Calculated properties

PBE gives PbHg3SeTe3 (P4/mmm, no. 123) (remark: doubtful) a DOS within ~0.2 eV of E_F of 0.458 states/eV per atom.

PBEsol gives Cu2InGaO4 (P-3m1, no. 164) (remark: without LO-TO splitting) a highest Γ-point phonon frequency of 724 cm^-1.

vdW-DF-cx predicts that LaOBiS2 (P4/nmm, no. 129) (+1.5% uniaxial strain along [110]) (remark: without LO-TO splitting) has a highest Γ-point phonon frequency of 491 cm^-1.

vdW-DF-cx gives WTi3O8 (P2/m) (+1.5% shear strain between [010] and [001]) (remark: doubtful) a DOS within ~0.4 eV of E_F of 0.398 states/eV per atom.

In the lab, unstrained ThNi5 (D2d, P6/mmm) shows a = 4.941, c = 4 Å. PBEsol predicts that ThNi5 (P6/mmm, no. 191) (+1.5% biaxial strain in the (0001) plane) has an a-axis lattice constant of 4.943 Å, a c of 3.892 Å, a mass density of 10.60 g/cc, a mean NN distance of 2.487 Å, a shortest bond length from Th to its first coordination sphere of 2.854 Å and a longest Th–X distance (X = first-shell neighbor) of 3.146 Å.

PET-OMat-S (machine-learned potential) gives MnCoAlSi (F-43m, no. 216) (+0.75% uniaxial strain along [111]) (remark: without LO-TO splitting) a highest Γ-point phonon frequency of 362 cm^-1.

HSE06@PBE gives GeSi2N4 (P21/m) a computed E_gap of 5.00 eV.

EAM (force field) gives WMoAl10 (P312, no. 149) a G_H of 20.85 GPa, a VRH Young's modulus of 56.84 GPa, a stiffness matrix element C11 of 107.4 GPa, a stiffness matrix element C12 of 60.89 GPa, a stiffness matrix element C13 of 45.21 GPa and a stiffness matrix element C33 of 106.8 GPa.

PBE gives Ca3Cd (Fm-3m) a wavenumber of the lowest-lying optical phonon at the Brillouin zone centre (negative if imaginary) of 57.38 cm^-1.

PBEsol gives 2H-SiC (P6_3mc, no. 186) (started as wurtzite) an energy per atom referenced to the R3m structure of 2.87 meV per atom.

HSE06 predicts that Cu2BiSbTe4 (P2_1/m, no. 11) has a computed E_gap of 0.51 eV.

PBE predicts that NbTaC2 (P4/mmm, no. 123) (on the lattice of VTaC2) (remark: without LO-TO splitting) has a highest Γ-point phonon frequency of 689 cm^-1.

mBJ gives MgCd2ZnS4 (P3m1) (+2% uniaxial strain along [1-100], other dimensions held) an electron band mass of 0.29 mₑ.

HSE06 predicts that a sheet of WS2 has a computed E_gap of 2.47 eV.

When SrTl (Pm-3m) is measured, the volume is 32.92 Å³/atom (diffraction). PBEsol predicts that SrTl (Pm-3m, no. 221) has an average volume per atom of 32.6 Å^3/atom.

When unstrained PbF2 (Fm-3m) is measured, the band gap is 5.84 eV (298 K, reflectance). GW (G0W0@PBE) predicts that cubic PbF2 (+3% shear strain between [110] and [001]) has a computed E_gap of 6.16 eV.

r2SCAN gives ScGaO3 (R32, no. 155) a heat of formation of -2.93 eV atom⁻¹.

r2SCAN predicts that RbIF2 (R-3m, no. 166) (remark: doubtful: it includes the strain energy of another functional's geometry) has a heat of formation of -1.99 eV atom⁻¹.

PBE predicts that SrTiZn6Ge3 (P-6) has a DOS within ~0.4 eV of E_F of 0.353 states/eV per atom.

PET-OMAD-S (machine-learned potential) gives MgAl2CGe (P3m1, no. 156) a G_H of 18.78 GPa, a VRH Young's modulus of 52.66 GPa, a stiffness matrix element C11 of 129.6 GPa, a stiffness matrix element C12 of 109.9 GPa, a stiffness matrix element C13 of 53.63 GPa and a stiffness matrix element C33 of 125.2 GPa.

r2SCAN gives a two-dimensional (2D) nanosheet of TaSnS3Se (+1% biaxial strain in its plane) a mean NN distance of 2.493 Å, a height difference Δz between the highest and lowest atoms of 2.935 Å, a shortest bond length from Ta to its first coordination sphere of 2.360 Å and a longest Ta–X distance (X = first-shell neighbor) of 2.674 Å.

LDA predicts that TiFeO3 (R3c) (+1.5% biaxial strain in the (0001) plane) (remark: doubtful) has a DOS within ~0.2 eV of E_F of 0.415 states/eV per atom and a spin polarisation near the Fermi level of -100 %.

optB86b-vdW gives CoPtAl2 (P4/mmm, no. 123) (+2% biaxial strain in the (001) plane) a computed E_gap of 0.00 eV.

PBE predicts that CoNiIn (P3m1) (+1% biaxial strain in the (0001) plane) has a net magnetization of 0.39 μB/atom.